First-principles data

With hybrid DFT (HSE06), we obtain for triclinic LuAl₇Ge₈O₂₈ (space group P1) (no spin) a mean atomic volume of 12 A^3/atom. As measured, NaSCN (Pnma) has a volume of 19.36 Å³/atom (diffraction). With r2SCAN+rVV10, we obtain for orthorhombic NaSCN (space group Pnma) a mean atomic volume of 18 A^3/atom. Calculations on Ca4AuZn3 (space group Pmm2) with DFT (r2SCAN) yield a mean atomic volume of 26 A^3/atom. Experiment gives HfSi (Pnma) a volume of 16.97 Å³/atom (diffraction). Calculations on FeB-type HfSi (space group Pnma) with r2SCAN+rVV10 yield a mean atomic volume of 17 A^3/atom. With DFT (r2SCAN), we obtain for Zr2Co12P7 (space group P-6) a mean atomic volume of 11 A^3/atom. With DFT (r2SCAN), we obtain for orthorhombic Zr₂S (space group Pnnm) a mean atomic volume of 19 A^3/atom. Calculations on monoclinic Na₃BiMg₂O₆ (space group C2/m) with DFT (r2SCAN) yield a mean atomic volume of 12 A^3/atom. Calculations on monoclinic Ag₂In₂TeS₃ (space group C2) with DFT (r2SCAN) yield a mean atomic volume of 27 A^3/atom. With DFT (r2SCAN), we obtain for hexagonal HfZr₄N (space group P6₃/mmc) a mean atomic volume of 20 A^3/atom. With DFT (r2SCAN), we obtain for monoclinic Hf₅TaC₄ (space group C2/m) a mean atomic volume of 14 A^3/atom. Calculations on CoNiSi3 (space group P63mc) with DFT (r2SCAN) yield a mean atomic volume of 13 A^3/atom. With DFT (r2SCAN), we obtain for InNb16V15O80 (space group Cm) a mean atomic volume of 17 A^3/atom.